compound; symmetry; system; theory; remark; result; experimental value
B3N6NaSr4; Im-3m, No. 229; neutral Sr vacancy defect (VSr), 28-atom simulation cell; PBEsol; doubtful: the moment doesn't fit the electron count, so bands are partly filled on this k-mesh; "computed widest band gap in the vicinity of the Fermi level 2.138 eV; computed energy separation between the highest filled and lowest empty states 0.000 eV"; -
Al2NiO4; I41/amd, No. 141; substitutional W impurity at the Ni site (WNi), 1 out of 4; r²SCAN; -; "density of states N(E) averaged over approximately EF ± 0.4 eV 0.229 states/eV per atom; spin polarisation near the Fermi level -88.88 %; cell spin magnetic moment 2 Bohr magnetons; largest on-site spin moment 1.683 Bohr magnetons"; -
Br6CsGeSc(11-20); P312, No. 149; 3.5 Å thin film; SG4; -; conduction band minimum below the vacuum level 3.43 eV; -
LaSc5Zn4(101); P4/mmm, No. 123; 9.8 Å thin film; PET-OMAD-S (machine-learned potential); -; surface energy γ 1.34 J/m^2; -
ScRuNiZn; F-43m; (110) surface, 8.6 Å film; HSE06; doubtful: it includes the strain energy of another functional's geometry; surface energy γ 1.69 J/m^2; -
Ca4CuPd3; Pmm2, No. 25; -; LDA; -; computed energy gap 0.00 eV; -
Al5As7In2; Cm, No. 8; neutral In on the As site (InAs) (site 7 of 7), 42-atom simulation cell; r²SCAN; -; "average displacement of first-nearest-neighbor atoms away from the defect site 0.173 Å; maximum atomic displacement in the host lattice 0.239 Å"; -
AlC2Mn4Sn; P-6m2, No. 187; -; PBEsol; not the ground state; incompressibility 167 GPa; -
NiSi2Ti; -; thin film exposing the (100) face, about 11 Å thick, orientation given in the ordered crystal's axes, with hafnium in place of the outermost titanium; rev-vdW-DF2; -; density of states N(E) averaged over approximately EF ± 0.2 eV 0.685 states/eV per atom; -
O7Sc2V2(010); C2/m, No. 12; 13.3 Å thin film; r²SCAN+D3(BJ); doubtful: the cells may differ in a second way, such as a distortion that only some of them made, so their differences needn't come from the stated change; computed energy gap 0.22 eV; -
F6RhZn; R-3, No. 148; substitutional Mo impurity at the Rh site (MoRh), 1 out of 4; PBEsol; -; "density of states N(E) averaged over approximately EF ± 0.4 eV 0.631 states/eV per atom; spin polarisation near the Fermi level -48.36 %; cell spin magnetic moment 1 Bohr magnetons; largest on-site spin moment 0.514 Bohr magnetons"; -
ordered BaSe0.5Te0.5(010); Pmmn, No. 59; 6.8 Å thin film; r²SCAN; -; surface energy γ 0.29 J/m^2; -
Co7Fe(11-20); P-6m2, No. 187; 6.1 Å thin film; PBEsol; -; E_vac − EF 4.53 eV; -
cubic perovskite O3SiSr; -; substitutional Ni impurity at the Si site (NiSi), 1 out of 8; PBEsol; doubtful: the moment doesn't fit the electron count, so bands are partly filled on this k-mesh; "cell spin magnetic moment 3.335 Bohr magnetons; largest on-site spin moment 1.844 Bohr magnetons"; -
Tm; Fm-3m; -; LDA+U; -; magnetic moment 1.14 μ_B/atom; Tm (P63/mmc): saturation moment per atom = 7.14 μB (low-temperature saturation magnetization)
Co2B; I4/mcm; P substituting for B, 25% P; PBEsol; -; "density of states N(E) averaged over approximately EF ± 0.4 eV 1.058 states/eV per atom; spin polarisation near the Fermi level -42.58 %; cell spin magnetic moment 6.212 Bohr magnetons; largest on-site spin moment 0.821 Bohr magnetons"; -